[DFT (PBEsol)] BeS2 [Cccm], +4.5% (001) biaxial strain, out-of-plane dimension fixed: mean distance to the closest neighbouring atom = 2.126 angstrom, shortest S–neighbor distance in the first coordination shell = 2.126 angstrom, first-shell S bond distance (max.) = 2.157 angstrom
[r2SCAN meta-GGA] CoHg3O4 [Cm]: net magnetic moment μ = 0.00 Bohr magnetons per atom
[MACE-MPA-0 (machine-learned potential)] SrBaGe2S6 [P-6m2]: volume per atom = 23.7 Å³/atom
[MACE-MPA-0 (machine-learned potential)] HfS2, ultrathin sheet, uniaxially strained in-plane by +1.5%, normal to a shortest lattice vector: lowest ω_opt(Γ) (< 0 if imaginary) = 151.9 cm-1
[DFT (PBEsol)] GeSi5 [Imm2]: lattice parameter a = 3.876 angstrom, lattice constant b = 11.62 angstrom, lattice constant c = 5.475 angstrom, theoretical density = 2.869 g cm⁻³, mean distance to the closest neighbouring atom = 2.361 angstrom, shortest Ge–neighbor distance in the first coordination shell = 2.396 angstrom
[DFT (PBE)] AlTaO4 [C2/m], P-1 order with 65% unlike pairs: formation enthalpy = -2.88 eV per atom
[DFT-LDA] NbBiC2 [P3m1] (remark: doubtful: it includes the strain energy of another functional's geometry): formation enthalpy = 0.81 eV per atom
[PBE+D3(BJ)] trigonal Te [P3121]: GH = 24.03 GPa, E_VRH = 59.16 GPa, C11 = 55.15 GPa, C12 = 12.24 GPa, C13 = 33.62 GPa, C33 = 87.37 GPa; vs lab value: shear modulus 16.7 GPa (polycrystal, 298 K), Young's modulus 41.3 GPa, C11 32.7 GPa (trigonal, single crystal), C12 8.45 GPa (single crystal), C13 24.9 GPa (trigonal, single crystal, 298 K), C33 71.7 GPa (trigonal, single crystal, 298 K)
[revPBE] Ge7Si [P3m1] (remark: doubtful: it includes the strain energy of another functional's geometry): formation enthalpy = 0.03 eV per atom
[DFT (PBE)] ZnCd2MgSe4 [I-4]: formation enthalpy = -0.80 eV per atom
[DFT (PBE)] BiCuBr4 [R-3m] (remark: doubtful): me* = 0.51 m_e
[bond-order (force field)] ZnCdTe2 [P3m1] (remark: without LO-TO splitting): maximum zone-center phonon frequency (no LO-TO splitting) = 225 cm-1
[SevenNet-l3i5 (machine-learned potential)] BiAsSe4 [I4_1/a]: formation enthalpy = -0.04 eV per atom
[SevenNet-l3i5 (machine-learned potential)] SnSb2O6 [R3]: GH = 15.06 GPa, E_VRH = 40.05 GPa, C11 = 64.81 GPa, C12 = 51.13 GPa, C13 = -0.18 GPa, C33 = 120.8 GPa
[DFT (PBE)] AlGaO3 [R3c], -3% (0001) biaxial strain, out-of-plane dimension fixed: me* = 0.35 m_e
[DFT (PBE)] GaAlIn2Y2N6 [Pm]: me* = 0.16 m_e
[MACE-MPA-0+D3(BJ) (machine-learned potential)] GaLaTe3 [P3m1] (remark: doubtful: it relaxed to a cell whose proportions differ from the given one's by over 8%): GH = 8.27 GPa, E_VRH = 23.06 GPa, C11 = 47.25 GPa, C12 = 30.53 GPa, C13 = 33.31 GPa, C33 = 37.55 GPa
[PET-MAD-S 1.6 (machine-learned potential)] SrAl2ZrO6 [R32], at 6 GPa: volume per atom = 9.9 Å³/atom
[PBE0@PBE] calcite-type GaBO3 [R-3c], biaxially strained by -1.5% in the (0001) plane: theoretical energy gap = 6.58 eV
[HSE06@PBE] Al2GaInN4 [P-42m]: theoretical energy gap = 3.12 eV
[DFT (PBEsol)] ZrS2, ultrathin sheet, isotropic in-plane strain of +1.5%: ionisation energy = 6.82 eV
[GLLB-SC] double perovskite InAgCs2F6 (remark: doubtful): harmonic mean of the directional hole effective masses = 2.433 m_e
[PET-OMat-S (machine-learned potential)] InNa3 [I4/mmm], pressurized to 2 GPa (remark: doubtful: it relaxed to a cell whose proportions differ from the given one's by over 8%): volume per atom = 26.8 Å³/atom
[LAK] bcc Fe, uniaxially strained by +1.2% along [001]: net magnetic moment μ = 2.59 Bohr magnetons per atom; vs lab value: unstrained Fe (Im-3m): saturation moment per atom 2.22 μB (magnetization)
[DFT (PBEsol)] ZnCuO2 [P4/nmm]: lattice parameter a = 3.865 angstrom, lattice constant c = 6.739 angstrom, theoretical density = 5.310 g cm⁻³, mean distance to the closest neighbouring atom = 1.961 angstrom
[r2SCAN+rVV10] MoW2NbSe8 [P-6m2], constrained to the NbW2MoS8 lattice: mean distance to the closest neighbouring atom = 2.510 angstrom, average Se-site bond length (3 nearest neighbors) = 2.510 angstrom
[MACE-MPA-0 (machine-learned potential)] Sn4GeC3 [P-43m]: GH = 38.25 GPa, E_VRH = 102.0 GPa, C11 = 134.7 GPa, C12 = 85.39 GPa, C44 = 51.32 GPa
[PET-OMAD-S (machine-learned potential)] Sn3C2Ge [P3m1], pressurized to 6 GPa: volume per atom = 18.2 Å³/atom
[DFT (PBEsol)] Ga2Al2P3As [Pm], pressurized to 0.5 GPa: first-shell Ga bond distance (max.) = 2.440 angstrom, relative change in volume ΔV/V0 = -0.596 %
[PET-MAD-S 1.6 (machine-learned potential)] Zn5Se2Te3 [R3m] (remark: without LO-TO splitting): maximum zone-center phonon frequency (no LO-TO splitting) = 226 cm-1
[PET-OMat-S (machine-learned potential)] Ni3Mn2CrP3 [Amm2]: formation enthalpy = -0.56 eV per atom
[SCAN] W2Hf2N5 [C2/m], biaxially strained by +4.5% in the (001) plane: average DOS within approximately ±0.2 eV of the Fermi level = 0.236 states/eV per atom